crystal, space group, method, formation energy [eV/atom], experiment
2H-SnS₂, P3̄m1, SCAN, -0.4, "formation enthalpy = -153.6 kJ/mol, or -0.5307 eV/atom (hexagonal, 298.15 K)"
EuMg2Sb2, P-3m1, r2SCAN+rVV10, -0.9, -
D024 TiPd₃, P6₃/mmc, r2SCAN+rVV10, -0.7, formation enthalpy = -260 kJ/mol
Y₃Sc₂Al₃O₁₂, Ia3̄d, PBE, -3.4, -
DyVO₄, I4₁/amd, BLYP, -3.2, -
scheelite-type BaMoO₄, I4₁/a, r2SCAN+D3, -2.8, formation enthalpy = -1507.5 kJ/mol (298 K)
TlPbI₃, Cmcm, SCAN, -0.7, -
CuSe₃Br, Pmna, vdW-DF3-opt2, -0.1, -
Ruddlesden–Popper Sr3Ti2O7, I4/mmm, PBEsol, -3.2, -
orthorhombic SiP, Cmc21, SCAN, -0.2, "formation enthalpy = -62 kJ/mol (298 K, relative to white phosphorus)"
YCu₂, Imma, r2SCAN0, -0.2, -
CuH, P6₃mc, HSE06+D3, 0.1, "formation enthalpy = 5.1 kcal/mol, or 0.111 eV/atom (298 K)"